PBE+U run on MnCoOS [#8] finished: largest on-site spin moment = 4.407 μ_B
PBE+U run on EuPt2In6Al [#139] finished: largest on-site spin moment = 6.710 μ_B
PBE run on Sr2InFeSi2 [#62] finished: largest on-site spin moment = 0.770 μ_B
PBE run on K2AgFeF6 [#225], uniaxially strained by +2% along [111] (remark: not the ground state) finished: largest on-site spin moment = 4.094 μ_B, E_strained − E_unstrained = 0.828 meV atom⁻¹, uniaxial stress (+ tensile, − compressive) = 0.261 GPa
PBE run on KNi2In9 [#191] finished: largest on-site spin moment = 0.000 μ_B
PBEsol run on V2GeO4F2 [#62] finished: largest on-site spin moment = 1.458 μ_B
PBE+U run on K3PdNiO4 [Cmcm] finished: largest on-site spin moment = 1.030 μ_B
r²SCAN run on CuIn2Al3O8 [#8] finished: largest on-site spin moment = 0.070 μ_B
PBE+U run on EuPd3P [#129] finished: largest on-site spin moment = 6.710 μ_B
PBE+U run on FeNiV2O8 [#12] finished: largest on-site spin moment = 4.260 μ_B
PBE+U run on Li2V3SeO8 [#166] finished: largest on-site spin moment = 1.780 μ_B
r²SCAN run on NaMnAs [P4/nmm] finished: largest on-site spin moment = 3.829 μ_B; vs observed: ordered moment 4.01 μB (for Mn, at 14 K, by neutron diffraction)